Calculated properties

compound	space group	case	method	remark	volume [Å³ per atom]	measured
W-Ir-In compound WIr2In	P4/mmm	-	DFT (LDA)	-	15.3	-
ordered GaAs0.5P0.5	P-4m2	2 + 2 superlattice	DFT-PBEsol	-	21.3	-
CdAlSbSe	R3m	-3% biaxial strain in the (0001) plane	MACE-MPA-0+D3(BJ) (machine-learned potential)	-	27.4	-
H2GaCl5	P1	-	DFT (LDA)	-	19.5	-
ordered Cd0.8Hg0.2S0.2Se0.2Te0.6	Cm	-	SevenNet-0 (machine-learned potential)	-	32.9	-
Ta4TiVN6	P-6	-	MACE-MPA-0 (machine-learned potential)	-	10.7	-
zinc gallate spinel	-	-0.5% uniaxial strain along [111]	r2SCAN+D3(BJ)-ATM	-	10.2	-
calcium iridium germanide CaIr2Ge2	Fmmm	-	DFT-PBEsol	-	17.7	-
NaZnAsO4 (sodium zinc arsenate)	I-4	+2% uniaxial strain along [100]	DFT (r2SCAN)	-	14.2	-
antiperovskite Ca3NBi	-	-	AM05	-	22.9	volume = 23.36 Å³/atom (diffraction)
Eu3Sn2Se2Te3	R3m	-	DFT-PBEsol	-	30.0	-
oP10-chromium tetraboride	-	-	DFT-PBEsol	-	7.2	CrB4 (Immm): volume = 7.48 Å³/atom (293 K, diffraction)
ordered Ba0.5Ca0.5I0.25Br1.75	Cm	-	rev-vdW-DF2	-	38.5	-
barium silver gold arsenide Ba2AgAuAs2	P-6m2	-	DFT (r2SCAN)	-	27.7	-
Mo-Cu compound Mo3Cu	Immm	-	r2SCAN+SOC	-	14.8	-
cubic double perovskite strontium aluminum niobate	-	-0.5% biaxial strain in the (110) plane	MACE-MPA-0 (machine-learned potential)	-	12.1	-
V-Mo compound V3Mo	C2/m	-	SOGGA	-	13.5	-
La3P2Te	Immm	-	DFT (r2SCAN)	-	29.9	-
Sc-Pt-Pd-In compound ScPtPdIn	F-43m	-	DFT (LDA)	-	16.7	-
Ta4CSb2P	P-3m1	-	LAK	-	17.8	-
Ba-Cu-Au-Bi compound Ba6Cu2AuBi3	Immm	-	rev-vdW-DF2	-	36.9	-
titanium silicide Ti5Si	Cmmm	-	DFT (LDA)	doubtful: it relaxed to a cell whose proportions differ from the given one's by over 8%	15.1	-
NbS (niobium monosulfide)	P-6m2	+1% biaxial strain in the (10-10) plane	MS-B86bl	-	15.7	unstrained NbS (P-6m2): volume = 15.55 Å³/atom (diffraction)
NaCl-type calcium telluride	-	+3% biaxial strain in the (110) plane	MACE-MPA-0+D3(BJ) (machine-learned potential)	-	32.5	unstrained CaTe (Fm-3m): volume = 31.93 Å³/atom (diffraction)
Ti-Ta-Cu compound TiTaCu	P4/nmm	at 3 GPa	EAM (force field)	-	15.7	-
strontium aluminum oxide Sr3AlO	Pm-3m	-	N12	-	26.4	-
Ga2AlNSb2	P3m1	-	PET-OMat-S (machine-learned potential)	-	23.7	-
AgAsO2	P21/m	-	hybrid DFT (HSE06)	-	15.1	-
rubidium aluminum fluoride Rb2AlF6	P-3m1	-	DFT (LDA)	-	14.0	-
CdHg3S2Te2	Amm2	-	hybrid DFT (HSE06)	-	30.3	-
gallium aluminum phosphide Ga2AlP3	I-4m2	+2% biaxial strain in the (001) plane	DFT-PBEsol	-	20.6	-
LiZnSH	R-3m	-	optB88-vdW	-	14.7	-